Simulation summary

[PBE] HfMoSi (0 0 1) (Pnma, #62), 16.4 Å slab: surface energy σ = 2.40 J/m^2
[PBE] WGeSi (I4mm), (110) surface, 4.6 Å film: work function = 4.50 eV
[MS2] scandium (Sc), (111)-oriented film, around 8 angstroms thick, outermost scandium swapped out for zirconium: work function = 4.30 eV
[AM05] elpasolite Cs2KScCl6 (Fm-3m, #225), neutral antisite potassium on the cesium sublattice, supercell size: 30 atoms, reference: pure elements (remark: doubtful: it includes the strain energy of another functional's geometry): energy of formation = 0.47 eV
[PBEsol] ScAg2Al (1 1 0) (Fm-3m, #225), 6.9 Å slab: work function = 4.05 eV
[PBE] IrNi2Cu (1 1 0) (Pmmm, #47), 6.4 Å slab: mean NN distance = 2.531 Å, film thickness t from the outermost nuclear positions = 4.393 Å, shortest interatomic distance = 2.478 Å
[LAK] Li2TaNbO6 (R3, #146): ΔEf = -2.86 eV atom⁻¹
[PBE+D3(BJ)] TaNbCl8 (C2) (remark: doubtful): electron effective mass = 2.26 m_e
[revPBE] cobalt metal (Co), (0001)-oriented film, thickness t ≈ 14 Å: magnetic moment = 1.67 μB/atom
[r2SCAN] CsK3Na4Se4 (P-43m, #215): mean clamped-ion dielectric constant = 3.398
[optB88-vdW] iridium ditelluride (IrTe2) (Pa-3, #205): DOS near EF (about ±0.4 eV) = 0.682 states/eV per atom
[HSEsol] AlGa3N4 (0 1 0) (Cm, #8), 6.3 Å slab: EA = 3.43 eV
[PBE] Hf2CO (R-3m), neutral O vacancy, 28-atom cell, from the pure elements (remark: doubtful: it includes the strain energy of another functional's geometry): energy of formation = 4.38 eV
[r2SCAN] L12 LaPb3 (Pm-3m) (remark: doubtful: it includes the strain energy of another functional's geometry): ΔEf = -0.56 eV atom⁻¹; vs measured: formation enthalpy -229 kJ/mol (give or take 0.022, at 300 K, by direct isoperibol calorimetry)
[PET-OMAD-S (machine-learned potential)] PtPdSi (P-62m, #189): elastic stiffness coefficient c44 = 81.03 GPa
[r2SCAN] Na2ThF6 (P-62m), neutral Na vacancy, 27-atom cell, from the pure elements: energy of formation = 7.21 eV
[PBEsol] BaSrTiSnO6 (I-4, #82): lattice parameter a = 5.665 Å, lattice parameter c = 8.055 Å, ρ = 6.263 g/cm³, mean NN distance = 2.123 Å, shortest interatomic distance = 1.961 Å
[LDA] TiNbMo2 (Imm2): ΔEf = -0.15 eV atom⁻¹
[r²SCAN+rVV10] cubic BZO, neutral zirconium vacancy, supercell size: 40 atoms, reference: pure elements (remark: doubtful: it includes the strain energy of another functional's geometry): energy of formation = 17.52 eV
[PBE] ZrTi3O8 (Cm), neutral Zr vacancy, 48-atom cell: theoretical largest energy gap near the Fermi level = 2.079 eV, theoretical E_LUMO − E_HOMO = 0.434 eV
[LDA] boron nitride (BN) (Fmm2, #42), 2D form, 1-layer-thick film: theoretical band gap Eg = 4.55 eV; vs measured: BN (hexagonal, P63/mmc): band gap 5.9 eV (monolayer, 298 K, approximate value)
[PBE] orthorhombic iron disulphide, chlorine dopant on a sulfur site, +2% biaxial strain in the (001) plane, 1/16 doping: lattice parameter a = 4.525 Å, lattice parameter b = 5.519 Å, lattice parameter c = 3.377 Å, mean distance between the dopant and its 4 nearest neighbours = 2.399 Å, change in cell volume per atom = 0.576 %
[LDA] wurtzite indium(III) antimonide (11-20), 7.0 Å slab: EA = 4.28 eV; vs measured: InSb (F-43m): electron affinity 4.59 eV
[HSE06] Cs2SnBr3I3 (Fmm2, #42): theoretical largest energy gap near the Fermi level = 2.403 eV, theoretical E_LUMO − E_HOMO = 1.418 eV; vs measured: Cs2SnBr3I3 (cubic, Fm-3m): band gap 1.43 eV
[PBE] wurtzite ZnSe (P63mc), (10-10) surface, 3.5 Å film: EA = 3.53 eV; vs measured: ZnSe (F-43m): electron affinity 3.9 eV
[PBE] HfNb3S8 (P-3m1, #164), 2D form, 1-layer-thick film (remark: doubtful: it includes the strain energy of another functional's geometry): ΔEf = -1.20 eV atom⁻¹
[PET-OMat-S (machine-learned potential)] Hf4ZrN5 (Immm, #71) (remark: without LO-TO splitting): top zone-centre optical mode = 512 cm^-1
[PBEsol] Zn4Te3S (P-43m, #215): ΔEf = -0.46 eV atom⁻¹
[PET-OMAD-S (machine-learned potential)] YSc5N6 (C2/m, #12): G_VRH = 150.6 GPa, Hill Young's modulus EH = 358.2 GPa
[MACE-MPA-0 (machine-learned potential)] titanium aluminium carbide 312 (Ti3AlC2) (P63/mmc, #194), zirconium dopant on a titanium site (3-fold site), 1 in every 24 substituted: substitution energy E_sub = 0.49 eV
[PBE] BaPb2Ti3O9 (P3m1) (remark: doubtful: the cell and its end members may not have kept one structure): energy of mixing ΔE_mix (reference states: BaTiO3 and PbTiO3, both in space group R3m) = 2.559 meV/atom
[PBEsol] ZnCdO2 (1 1 0) (P4/mmm, #123), 6.8 Å slab: work function = 4.72 eV